Calculated properties

HfWTi₂O₈ (#25), (001) biaxial strain, ε = -1.5% by PET-MAD-S 1.6 (machine-learned potential) → volume per atom 17 Å^3/atom
TiSi (Cmmm), at 7.5 GPa by LDA → volume per atom 13 Å^3/atom
Ba₂SbI (#123), (001) biaxial strain, ε = +2.4% by PET-OMAD-S (machine-learned potential) → volume per atom 44 Å^3/atom
forsterite (magnesium orthosilicate) (#62), under uniaxial strain of +0.8% in the [100] direction by r²SCAN → volume per atom 10 Å^3/atom [expt.: unstrained Mg2SiO4 (Pnma): volume = 10.37 Å³/atom (295 K, diffraction)]
Cs₂PbZnBr₆ (#123), P = 1.5 GPa by SevenNet-0 (machine-learned potential) → volume per atom 35 Å^3/atom
Ba₂LaPaO₆ (#225) by PBEsol → volume per atom 18 Å^3/atom
GeBi₄Te₇ (#164), (0001) biaxial strain, ε = +2% by rev-vdW-DF2 → volume per atom 34 Å^3/atom
tetragonal BaTiO3 (P4mm), -2% uniaxial strain along [001] by vdW-DF-C09 → volume per atom 13 Å^3/atom [expt.: unstrained BaTiO3 (P4mm): volume = 12.81 Å³/atom (298 K, diffraction)]